First-principles data

| Formula | Symmetry | System | Functional | Remark | Result | experiment |
|---|---|---|---|---|---|---|
| ErPdSb | F-43m | - | HSEsol | 4f levels left out | theoretical least direct gap 1.37 eV | - |
| Ag2GeS3 | Cmc21 | - | DFT (PBE) | - | formation energy -0.23 eV/atom | formation enthalpy = -198 kJ/mol, or -0.342 eV/atom (298 K, EMF) |
| TiBa2O4 | P21/c, #14 | - | optB86b-vdW | - | formation energy -3.23 eV/atom | formation enthalpy = -2243 kJ/mol |
| ZrI3 | Pmmn | - | vdW-DF-cx | - | lattice constant a 6.469 Å; lattice constant b 12.544 Å; lattice constant c 7.237 Å | a = 6.679, b = 12.594, c = 7.292 Å (293 K, diffraction, on the paper's own axes) |
| beta-AgI | P63mc, #186 | - | DFT-LDA | - | bulk modulus 41 GPa | bulk modulus = 24 GPa (295 K) |
| CoP2 | P21/c, #14 | - | DFT (PBE) | - | lattice constant a 5.540 Å; lattice constant b 5.546 Å; lattice constant c 5.614 Å; cell angle β 114.33 degrees | a = 5.55, b = 5.54, c = 5.61 Å (powder, on the paper's own axes) |
| ε-FeSi | - | - | revTPSS | - | volume 10.6 Å³/atom | - |
| Tb2Ba3P4S16 | Pbcn, #60 | - | DFT (PBEsol) | - | formation energy -1.22 eV/atom | - |
| cubic Cu3N | - | - | DFT-LDA | - | volume 12.9 Å³/atom | volume = 13.87 Å³/atom (diffraction) |
| In2Li2GeS6 | Cc, #9 | - | DFT (r2SCAN) | - | cohesive energy 3.60 eV per atom | - |
| wakefieldite (VYO4) | - | structure relaxed at the r²SCAN level | r²SCAN0 | - | theoretical least direct gap 5.55 eV | band gap = 3.8 eV |
| B1 RbI | - | - | PET-OMAD, Reuss's bound at 300 K, on a structure that the potential relaxed and DFT didn't | - | bulk modulus 8 GPa | bulk modulus = 10.6 GPa (rocksalt, 293 K) |
| D019 Mg0.75Cd0.25 | - | - | PBE0 | - | formation energy -0.07 eV/atom | formation enthalpy = -22 kJ/mol for Mg3Cd, or -0.058 eV/atom (D019) |
| L21 AlZrNi2 | - | - | r²SCAN0 | - | volume 14.0 Å³/atom | - |
| γ-Ni31Si12 | - | - | BLYP | - | magnetic moment 0.00 μB/atom | - |
| zircon (ZrSiO4) | - | - | DFT (PBE) | - | volume 11.2 Å³/atom | volume = 10.90 Å³/atom (diffraction) |